Computed values

[r2SCAN] MnP-type rhodium germanide: E_form = -0.56 eV atom⁻¹; vs experimental value: formation enthalpy -110 kJ/mol (by direct synthesis calorimetry)
[r²SCAN+U+rVV10] trigonal FeIrBr6 (P-31c, #163): E_form = -0.53 eV atom⁻¹
[r²SCAN+rVV10] Sc3Ni4Ge4 (Immm): E_form = -0.78 eV atom⁻¹
[r2SCAN] T2-Nb5SiB2: E_form = -0.73 eV atom⁻¹
[r2SCAN] orthorhombic Cs2Te3 (Cmc21, #36): E_form = -0.92 eV atom⁻¹
[r2SCAN] Sc5AsS4 (Immm): E_form = -2.01 eV atom⁻¹
[r2SCAN] tetragonal Ni4Si (I4/m, #87): E_form = -0.29 eV atom⁻¹
[r2SCAN] monoclinic Hf3ZrO (Cm, #8): E_form = -1.14 eV atom⁻¹
[r2SCAN] tetragonal Ta2Nb3Mo2 (I4mm, #107): E_form = -0.10 eV atom⁻¹
[r2SCAN] W18O49 (P2/m): E_form = -2.30 eV atom⁻¹; vs experimental value: formation enthalpy -13800 kJ/mol (monoclinic)
[r²SCAN+U] tetragonal MgMnTiO4 (P4322, #95): E_form = -2.86 eV atom⁻¹
[r2SCAN] tetragonal Sr2CaBN3 (P4/mmm, #123): E_form = -1.14 eV atom⁻¹
[r2SCAN] Na3GeTe3 (P21/c): E_form = -0.80 eV atom⁻¹
[r²SCAN+rVV10] AgInTeSe (I212121): E_form = -0.40 eV atom⁻¹
[r²SCAN+rVV10] tetragonal AgGa2AsTe2 (I-4m2, #119): E_form = -0.31 eV atom⁻¹
[r²SCAN0] Sr3Ga4O9 (Cmm2): E_form = -2.57 eV atom⁻¹
[r2SCAN] hexagonal Ta2AuAl3 (P63/mmc, #194): E_form = -0.43 eV atom⁻¹
[HSE06] trigonal Al2WO6 (P-31m, #162): E_form = -2.63 eV atom⁻¹
[r2SCAN] TaSb2 (C2/m): E_form = -0.18 eV atom⁻¹
[r²SCAN+rVV10] tetragonal Na4UO5 (I4/m, #87): E_form = -2.55 eV atom⁻¹; vs experimental value: formation enthalpy -2457 kJ/mol (298.15 K)
[r2SCAN] tetragonal Mn2Ga3 (I4/mmm, #139): E_form = -0.12 eV atom⁻¹
[r2SCAN] tetragonal ordered FeGa0.2Al0.8 (P4/mmm, #123): E_form = -0.22 eV atom⁻¹
[r2SCAN] NiAs-type magnesium polonide: E_form = -0.72 eV atom⁻¹
[r²SCANh] RaZr6O13 (P-1): E_form = -3.64 eV atom⁻¹